Calculations on 24R-SiC (R3m) (+2.4% uniaxial strain along [1-100]) with non-SCC DFTB (tight binding) yield an average volume per atom of 10.7 Å3/atom. Measurements on unstrained SiC (24-layer polytype, R3m) find a volume of 10.37 Å³/atom (diffraction).

Calculations on CsPbBrCl₂ (P4/mmm) (+2.25% [001] uniaxial strain) with DFT-PBE yield an average volume per atom of 40.2 Å3/atom.

With PET-OMAD-S (machine-learned potential), we obtain for TiSiC₂ (R3m) an average volume per atom of 11.6 Å3/atom.

With PET-MAD-S 1.6 (machine-learned potential), we obtain for PbGe₅Si₁₀ (P1) an average volume per atom of 22.0 Å3/atom.

Calculations on Si5Ge3 (P-43m) with DFT (LDA) yield an average volume per atom of 20.8 Å3/atom.

With DFT-PBEsol, we obtain for Li₂AgHF₂ (P-3m1) an average volume per atom of 10.0 Å3/atom.

With DFT-PBE, we obtain for Co₄Al₃Fe (P4/mmm) (P4/mmm-ordered, unlike-pair fraction 50%) an average volume per atom of 11.6 Å3/atom.

Calculations on Al₃As₂Sb (P3m1) (ε_biax = -0.5% in the (0001) plane) with r2SCAN+D3(BJ) yield an average volume per atom of 24.5 Å3/atom.

Calculations on Pb₂MoO₅ (C2/m) with DFT (r2SCAN) yield an average volume per atom of 17.5 Å3/atom. As measured, it has a volume of 17.19 Å³/atom (293 K, diffraction).

Calculations on Ni₂NH (P-4m2) (at 4 GPa) with BLYP yield an average volume per atom of 8.7 Å3/atom.

With PET-MAD-S 1.6 (machine-learned potential), we obtain for wurtzite SiGe (P63mc) an average volume per atom of 21.4 Å3/atom.

With DFT-PBEsol, we obtain for ordered InSb₀.₂₅As₀.₇₅ (P3m1) (ε_biax = -0.8% in the (0001) plane) an average volume per atom of 29.5 Å3/atom.